Computed values

DFT-PBEsol run on rhombohedral InBN₂ (R3m, rhombohedral), under an applied pressure of 1 GPa finished: V/N = 10.4 A^3/atom
EAM (force field) run on orthorhombic Fe₆CoNi (Amm2, orthorhombic), (001) biaxial strain, ε = +1% finished: V/N = 11.7 A^3/atom
DFT-PBE run on orthorhombic PtSi (Pnma), -2.4% biaxial strain in the (001) plane finished: V/N = 15.0 A^3/atom [observed: unstrained PtSi (Pnma): volume = 14.79 Å³/atom (diffraction)]
DFT-PBE run on tetragonal Pb₂TiNbO₆ (P4/mmm, tetragonal) finished: V/N = 13.1 A^3/atom
SevenNet-l3i5 (machine-learned potential) run on cubic ordered GaSb₀.₇₅As₀.₂₅ (P4̄3m, cubic), +1% axial strain in the [001] direction finished: V/N = 28.1 A^3/atom
DFT-PBE run on rhombohedral NaYF₄ (R3̄m, rhombohedral), under an applied pressure of 2.5 GPa finished: V/N = 13.9 A^3/atom
PET-OMat-S (machine-learned potential) run on trigonal HfTiTaN₃ (P3m1, trigonal) finished: V/N = 10.7 A^3/atom
DFT-PBE run on monoclinic TiTa₂Nb₂N₅ (C2/m, monoclinic), (001) biaxial strain, ε = +0.5% finished: V/N = 10.7 A^3/atom
DFT-PBEsol run on tetragonal GeSb₂Se₄ (I4̄m2, tetragonal), under an applied pressure of 4.5 GPa finished: V/N = 23.7 A^3/atom
MACE-MPA-0 (machine-learned potential) run on MnPdPtNi (Pmmm) finished: V/N = 14.0 A^3/atom
DFT-PBE run on trigonal NiAs₂S₆ (P3̄1m, trigonal) finished: V/N = 18.5 A^3/atom
DFT-PBE run on cubic K₃Sb, under an applied pressure of 3 GPa finished: V/N = 33.4 A^3/atom [observed: K3Sb (Fm-3m) at ambient pressure: volume = 38.29 Å³/atom (diffraction)]